First-principles data

1. monoclinic Re<sub>2</sub>KON<sub>3</sub> (space group No. 6), spin polarization neglected: r2SCAN+rVV10 bulk modulus 135 GPa
2. TmO(OH) (space group P21/m): optB86b-vdW volume 10 Å³/atom
3. monoclinic TaHfGd<sub>2</sub>N<sub>4</sub> (space group No. 10): PBE bulk modulus 215 GPa
4. rhombohedral Li<sub>7</sub>N<sub>2</sub>F (space group No. 160): r²SCAN net magnetic moment 0.0 μB/atom
5. KSc(SO4)2 (space group C2/m): r²SCAN volume 15 Å³/atom
6. rhombohedral TlCs<sub>3</sub>Cl<sub>6</sub> (space group No. 167): r2SCAN+rVV10 volume 38 Å³/atom
7. tetragonal URb<sub>2</sub>CsF<sub>7</sub> (space group No. 127): r²SCAN (remark: the magnetic order is undecided) net magnetic moment 0.2 μB/atom
8. cubic Re<sub>3</sub>Ta (space group No. 225): r²SCAN formation energy -0.1 eV/atom
9. hexagonal ZnKP (space group No. 187): LAK formation energy -0.6 eV/atom
10. monoclinic BeCo<sub>3</sub>B<sub>4</sub> (space group No. 6): PBE formation energy -0.3 eV/atom
11. monoclinic MgSr<sub>2</sub>P<sub>2</sub> (space group No. 14): r2SCAN+rVV10 formation energy -1.2 eV/atom
12. monoclinic BaNaBO<sub>3</sub> (space group No. 12): r²SCAN volume 13 Å³/atom; vs expt.: volume 13.52 Å³/atom (296 K, diffraction)